cubic SrF2, -0.5% biaxial strain in the (110) plane by HSEsol -> calculated energy gap 9.0 eV
tetragonal Ba1 Ca1 Ge2 O6 in P4/mmm by MACE-MPA-0 (machine-learned potential) -> second-order elastic constant C44 130.6 GPa
trigonal C3 Pb4 Si1 in P3m1 by DFT (LDA) -> DOS near E_F (about ±0.2 eV) 0.311 states/eV per atom
rhombohedral S8 Sn3 Zr1 in R-3m by PET-OMat-S+D3(BJ) (machine-learned potential) -> wavenumber of the lowest-lying optical phonon at the Brillouin zone centre (negative if imaginary) 10.07 1/cm
hexagonal C1 O3 Tl2 in P63/mcm by DFT-r2SCAN -> average volume per atom 17 Å^3/atom
monoclinic Co1 Ir2 Pd1 Si4 in Pm, at 12 GPa by DFT-r2SCAN -> DOS near E_F (about ±0.2 eV) 0.221 states/eV per atom
hexagonal Cl2 Nb1 P2 W1 in P-6m2 by DFT-r2SCAN -> DOS near E_F (about ±0.2 eV) 0.494 states/eV per atom
Pb2AlBiO6 in Fm-3m, at 4 GPa by DFT-PBEsol (remark: doubtful) -> harmonic mean of the directional hole effective masses 0.791 mₑ
cubic Ca1 O6 Sr1 Ti2 in Fm-3m by DFT-PBE -> electron effective mass m* 0.57 mₑ
monoclinic Al1 F5 Ni1 in C2/m, -1.6% biaxial strain in the (001) plane by PBEsol+U -> maximum local spin moment 1.800 μB, E(ε) − E(0) 5.548 meV per atom, mean biaxial stress (tension positive) -5.126 GPa
rhombohedral Ge1 Sb2 Se2 Te2 in R3m, -1.6% biaxial strain in the (0001) plane by rev-vdW-DF2 -> average volume per atom 28 Å^3/atom
trigonal Ca1 Cu2 Sb2 Sr1 in P-3m1 by PET-OMat-S (machine-learned potential) -> G_H 32.51 GPa, Young's modulus (Voigt–Reuss–Hill average) 79.94 GPa, second-order elastic constant C11 121.4 GPa, second-order elastic constant C12 35.65 GPa, second-order elastic constant C13 26.51 GPa, second-order elastic constant C33 56.56 GPa
Mo1 Re1 Se4, sheet, +0.75% uniaxial strain along a shortest lattice vector by PET-MAD-S 1.6 (machine-learned potential) -> E(ε) − E(0) 0.245 meV per atom, 2D uniaxial stress σ (positive in tension) 0.344 N/m
hexagonal ordered Si0.5Sn0.5 in P63mc by DFT (LDA) -> G_H 39.52 GPa, Young's modulus (Voigt–Reuss–Hill average) 98.51 GPa, energy per atom referenced to the Pmma structure 4.68 meV per atom, ν_VRH 0.246, Vickers hardness (empirical model) 5.967 GPa, polycrystalline longitudinal elastic wave velocity v_l 5.042 km/s
Hf1 Se8 Sn3, sheet, +2% biaxial strain in its plane by PET-OMAD-S (machine-learned potential) -> E(ε) − E(0) 7.296 meV per atom, mean in-plane stress (σ_xx + σ_yy)/2 (negative in compression) 1.350 N/m
huebnerite MnWO4 by DFT-PBEsol -> magnetization M 0.8 Bohr magnetons per atom
SrAl2ZrO6 in Imm2 by DFT-r2SCAN (remark: doubtful: it includes the strain energy of another functional's geometry) -> formation energy per atom -3.4 eV/atom
rock-salt AgCl in Fm-3m, +2% biaxial strain in the (001) plane, other dimensions held by PET-OMat-S (machine-learned potential) -> E(ε) − E(0) 4.411 meV per atom, mean biaxial stress (tension positive) 1.519 GPa
SnSi3C2Ge2 in Cm, +1% biaxial strain in the (001) plane, other dimensions held by DFT (LDA) -> DOS near E_F (about ±0.2 eV) 0.051 states/eV per atom
orthorhombic C1 Ge1 Sn2 in Pmm2 by DFT-r2SCAN (remark: doubtful) -> DOS near E_F (about ±0.2 eV) 0.274 states/eV per atom, average band velocity magnitude at E_F 7.948 10⁵ m/s
monoclinic Cd1 Ge2 S5 Si1 in Cm by DFT-PBEsol -> calculated smallest direct gap 0.868 eV
orthorhombic Ge2 Hf1 O8 Si1 in Cmmm by DFT-PBEsol -> wavenumber of the lowest-lying optical phonon at the Brillouin zone centre (negative if imaginary) 61.06 1/cm, mean high-frequency relative permittivity 4.384, isotropically averaged refractive index n(λ → ∞) 2.094
orthorhombic ordered Sn0.5Ge0.5Te2 in Cmc21, +1.5% biaxial strain in the (010) plane, other dimensions held by rev-vdW-DF2 -> DOS near E_F (about ±0.4 eV) 0.462 states/eV per atom
Zn2SSe in R3m, +0.8% uniaxial strain along [0001] by DFT-PBEsol -> lattice parameter a 3.880 Å, lattice parameter c 19.22 Å, volumetric mass density 4.809 g/cm3, mean nearest-neighbour (NN) spacing 2.355 Å, shortest S–neighbor distance in the first coordination shell 2.324 Å, d_max from S to its first coordination shell 2.356 Å
Rb4Cu3CoF12 in Amm2 by PBE+U -> magnetization M 0.1 Bohr magnetons per atom
Ag3Cu4Al3 in P3m1 by PBE+SOC (remark: doubtful) -> DOS near E_F (about ±0.2 eV) 0.219 states/eV per atom
orthorhombic As6 B5 In1 in Amm2 by rev-vdW-DF2 -> formation energy per atom 0.6 eV/atom
beta-tridymite SiO2 in P63/mmc, +1% biaxial strain in the (0001) plane by non-SCC DFTB (tight binding) -> average volume per atom 16 Å^3/atom [lab value: unstrained SiO2 (P63/mmc): volume = 15.23 Å³/atom (diffraction)]
cubic Ag1 Ni2 Sn1 in F-43m by DFT-PBE -> formation energy per atom 0.1 eV/atom
monoclinic Co2 Fe1 Ni1 in P2/m by DFT-PBEsol -> formation energy per atom 0.0 eV/atom
orthorhombic O4 Sc1 Ta1 in Cmmm by MACE-MPA-0 (machine-learned potential) -> G_H 89.83 GPa, Young's modulus (Voigt–Reuss–Hill average) 232.3 GPa, ν_VRH 0.293, polycrystalline longitudinal elastic wave velocity v_l 6.824 km/s, transverse wave speed c_T in a polycrystalline solid 3.691 km/s, Debye temperature from elastic wave velocities 533.2 K
AuCu3-type YTl3 by DFT-r2SCAN (remark: doubtful) -> DOS near E_F (about ±0.2 eV) 0.482 states/eV per atom